First-principles data

1. In4Ga2N3As3 (space group Cm): PET-OMAD-S (machine-learned potential) E_form 0.0 eV per atom
2. Fe4Co3Pd (space group Cmmm): PBE E_form 0.0 eV per atom
3. ilmenite-type lithium metatantalate (space group R-3): SevenNet-0 (machine-learned potential) E_form -2.7 eV per atom; vs experiment: LiTaO3 (hexagonal, R3c): formation enthalpy = -1419.2 kJ/mol (298 K)
4. SnSi2O6 (space group C2): SevenNet-0 (machine-learned potential) E_form -2.3 eV per atom
5. InGa3P2Sb2 (space group Pm): PBE+D3 (remark: doubtful: it includes the strain energy of another functional's geometry) E_form -0.2 eV per atom
6. K2PbPBr (space group Cmmm): PW91 (remark: doubtful: it includes the strain energy of another functional's geometry) E_form -0.6 eV per atom
7. IrBiS (space group Pmn21): BLYP (remark: doubtful: it includes the strain energy of another functional's geometry) E_form 0.0 eV per atom
8. WTiGe2Si2 (space group P4mm): MACE-MPA-0 (machine-learned potential) E_form -0.2 eV per atom
9. WMo3N4 (space group P3m1), P3m1 order with 12% unlike pairs: PBE (remark: doubtful: it includes the strain energy of another functional's geometry) E_form -0.3 eV per atom
10. Zr2MoRh3 (space group R-3m): r²SCAN (remark: doubtful: it includes the strain energy of another functional's geometry) E_form -0.6 eV per atom
11. TiGe2 (space group I4/mmm): MACE-MPA-0 (machine-learned potential) E_form -0.3 eV per atom
12. TaTiSi4 (space group F222): optB88-vdW (remark: doubtful: it includes the strain energy of another functional's geometry) E_form -0.4 eV per atom
13. L12 Fe3Al (space group Pm-3m), spins ferromagnetic: r2SCAN+rVV10 (remark: doubtful: it includes the strain energy of another functional's geometry) E_form -0.2 eV per atom; vs experiment: Fe3Al (Fm-3m): formation enthalpy = -78 kJ/mol (assessed experimental data)
14. WAg (space group Pm-3m): LDA+SOC (remark: doubtful: it includes the strain energy of another functional's geometry) E_form 1.1 eV per atom
15. ordered In0.5Al0.5Bi (space group P3m1): r²SCAN E_form 0.0 eV per atom
16. Ca3HfCAs2 (space group P-6m2): PBEsol E_form -0.5 eV per atom
17. SrPbTi2O6 (space group Pmn21): PBEsol (remark: doubtful: it includes the strain energy of another functional's geometry) E_form -2.8 eV per atom
18. CaCd2PSb (space group P3m1): PET-MAD-S 1.6 (machine-learned potential) E_form -0.6 eV per atom
19. CdBr2, sheet: rSCAN E_form -1.2 eV per atom
20. AgCdC12 (space group P6/mmm): PBEsol E_form 0.2 eV per atom
21. iron palladium (FePd) (space group Pm-3m): PBEsol (remark: not the ground state) E_form 0.1 eV per atom
22. HfTaS3Se (space group P3m1): r2SCAN+D3(BJ)-ATM E_form -1.5 eV per atom
23. CsRb3Se6 (space group Cm): PET-MAD-S 1.6 (machine-learned potential) E_form -1.0 eV per atom
24. ordered Mg0.5Zn0.5O (space group R-3m): PBE E_form -1.9 eV per atom
25. ordered GaP0.2Sb0.8 (space group R3m): PET-OMat-S (machine-learned potential) E_form -0.2 eV per atom
26. CuSe3 (space group P4/mmm): r2SCAN+D3(BJ) (remark: doubtful: it includes the strain energy of another functional's geometry) E_form 0.2 eV per atom
27. IrInP (space group F-43m): PET-MAD-S 1.6 (machine-learned potential) E_form -0.1 eV per atom
28. Nb4O5S5 (space group P-1): PBEsol E_form -1.5 eV per atom
29. Rb2PbSnI6 (space group P4/mmm): revPBE+D3(BJ) E_form -1.2 eV per atom
30. EuFe3Al2 (space group P6/mmm): PBE+U E_form -0.1 eV per atom
31. Ba2ZrTiO6 (space group Pmm2): PBE E_form -3.2 eV per atom
32. CaCrZn6Al3 (space group P63/mmc): PBE E_form 0.0 eV per atom